Calculated properties

crystal  space group  system  method  remark  result  measured
trigonal BGaNSb  P3m1, No. 156  (0001)-plane biaxial strain: +3.6%  r²SCAN  doubtful  unscreened plasma frequency along c 1.763 eV; (ρλ)_c 87.90 10⁻¹⁶ Ω m²  -
monoclinic PdSe2 (palladium diselenide)  P21/c, No. 14  (001)-plane biaxial strain: +2%  rVV10  -  lattice parameter along the a axis 4.317 Å; unit-cell parameter b 6.044 Å; c lattice constant 6.066 Å; density ρ 6.324 g cm⁻³; average distance from each atom to its closest neighbor 2.486 Å; shortest Pd–neighbor distance in the first coordination shell 2.526 Å  unstrained PdSe2 (distorted pyrite-type orthorhombic, Pbca): density = 6.77 g/cm³
Mg2Nb2O7  C2/m  -  SevenNet-0 (machine-learned potential)  -  E_form -2.7 eV per atom  -
cubic ZnTe (zinc telluride)  F-43m, No. 216  -  AFQMC  -  cell volume per atom 28 Å³/atom  volume = 28.22 Å³/atom (diffraction)
NbW2C2N  Amm2  -  HISS  -  electronic density of states near the Fermi level (within about 0.2 eV) 0.049 states/eV per atom  -
orthorhombic CaLi2Rb2Se4Zn  C222, No. 21  -  PBEsol  -  calculated E_g 2.0 eV  -
Ge3SnC4  Pm  -  HSE06  -  cell volume per atom 14 Å³/atom  -
rhombohedral Fe2IKO6  R3, No. 146  -  PBEsol  -  net magnetic moment μ 0.0 μB/atom  -
cubic CdCl6K2Sr  Fm-3m, No. 225  -  PBEsol  -  softest optical mode frequency at q = 0 (negative if unstable) -66.54 1/cm; average high-frequency dielectric constant 2.768; long-wavelength refractive index n_∞ averaged over polarisation directions 1.664; birefringence Δn (n_e − n_o) 0.000  -
orthorhombic CuHfIr  Cmcm, No. 63  -  HSE06  -  E_form -0.7 eV per atom  -
cubic AlCsH6NaRb  F-43m, No. 216  (001)-plane biaxial strain: -0.5%  AM05  -  cell volume per atom 15 Å³/atom  -
trigonal Ca3Ga3O14Si2Ta  P321, No. 150  -  LDA  doubtful: it includes the strain energy of another functional's geometry  E_form -3.1 eV per atom  -
xenotime-type lutetium arsenate  -  -  LDA  -  E_form -2.6 eV per atom  -
Ba2AlNbO6  Fm-3m  -  r²SCAN  doubtful  conduction-band effective mass 1.07 m_0  -
LaLuAg2Cu2Zn6  Imm2  -  rev-vdW-DF2  doubtful: it includes the strain energy of another functional's geometry  E_form -0.2 eV per atom  -
tetragonal GeHfZr  P4/nmm, No. 129  -  r²SCAN  -  (ρλ)_c 21.60 10⁻¹⁶ Ω m²  -
rhombohedral C2O6SrZn  R-3, No. 148  +1.5% biaxial strain parallel to (10-10), zero out-of-plane strain  SevenNet-l3i5+D3(BJ) (machine-learned potential)  -  ΔE vs. the undeformed cell 2.979 meV per atom; average of the two in-plane principal stresses (tension taken as positive) 2.598 GPa  -
tetragonal ordered Ti4FeZn0.5Cd0.5  I4/mmm, No. 139  -  AM05  -  cell volume per atom 15 Å³/atom  -
tetragonal As7Ga5In2  I-4m2, No. 119  -  PBEsol  -  softest optical mode frequency at q = 0 (negative if unstable) 39.84 1/cm; lattice thermal conductivity at 300 K, averaged over x, y and z 15.49 W/(m K); κ_lat ⊥ c at 300 K 18.13 W/(m K); directionally averaged lattice thermal conductivity at 300 K without isotope scattering 15.60 W/(m K)  -
rhombohedral Cu3Mg2Si  R-3m, No. 166  -  r²SCAN  -  density ρ 5.298 g cm⁻³; average distance from each atom to its closest neighbor 2.558 Å; lattice parameter along the a axis 4.979 Å; c lattice constant 11.71 Å; average distance from the Si site to its 6 nearest neighbors 2.424 Å  -
Rb3LuBr5Cl  P1  -  r²SCAN  doubtful  reciprocal of the direction-averaged inverse hole effective mass 2.555 m_0  -
Ag2Zn3Al3  R32  -  PET-OMAD-S (machine-learned potential)  -  bulk modulus 93 GPa  -
cubic Co3FeMn4  Im-3m, No. 229  -  r²SCAN+rVV10  doubtful  E_form -0.1 eV per atom  -
B19 PdTi  Pmma, No. 51  -  BEEF-vdW  -  cell volume per atom 16 Å³/atom  PdTi (Pm-3m): volume = 16.08 Å³/atom (diffraction)